First-principles data

SnAlNb₆ in Pm3̄, #200 by OFR2 => V/N 17.7 A^3/atom
TiZrGe in I4/mmm, #139 by r²SCAN => resistivity ρ at 300 K 43.5 μΩ·cm
SrCsCO₃F in P6̄m2, #187, (112̄0)-plane biaxial strain: +1.5% by r²SCAN => static k value 6.8
In2AlGaPAs3 in Cm by r²SCAN => V/N 24.8 A^3/atom
Au2SnCuIn2 in P-4m2 by HSE => theoretical VBM–CBM gap 0.00 eV
CuBa₂O₂I in R3̄m, #166 by GGA-PBEsol => electron band mass 0.85 m₀
NbTa₄VC₆ in P3̄m1, #164 by DFT-LDA => theoretical VBM–CBM gap 0.00 eV
Al₂InSc₂N₅ in R3̄m, #166 by PET-MAD-S 1.6 (machine-learned potential) (remark: without LO-TO splitting) => highest phonon wavenumber at q = 0 (without LO–TO splitting) 728 cm-1
TaAuAl in P63/mmc by GGA-PBEsol => bulk modulus 184 GPa
HfMoCu in P4/nmm by GGA-PBEsol => cell parameter a 3.214 Å, unit-cell edge length c 9.169 Å, ρ_calc 11.85 g cm⁻³, mean NN distance 2.673 Å
Lu₂BaS₄ in Fd3̄m, #227 by HSE => V/N 28.8 A^3/atom [expt.: Lu2BaS4 (Pnma): volume = 24.44 Å³/atom (293 K, diffraction)]
Sc₃LaS₄ in Pm3̄m, #221, (001)-plane biaxial strain: -0.75% by HSE12 => theoretical VBM–CBM gap 0.00 eV
Mg₂BaAs₂O₈ in R3̄, #148, pressure: 3 GPa by r2SCAN+D4 => static k value 8.5
Ga₄SeS₃Te₂ in Cm, #8 by WC (remark: doubtful: it includes the strain energy of another functional's geometry) => ΔE_f -0.54 eV per atom
TiAl₂MgO₆ in R3, #146, -3.6% axial strain in the [0001] direction by MACE-MPA-0 (machine-learned potential) => V/N 9.3 A^3/atom
NbCr2Si in Ama2, on the lattice of Ta2NbSi by HISS => density of states N(E) averaged over approximately E_F ± 0.2 eV 0.392 states/eV per atom, spin polarisation near the Fermi level 3.57 %, maximum local spin moment 3.746 μ_B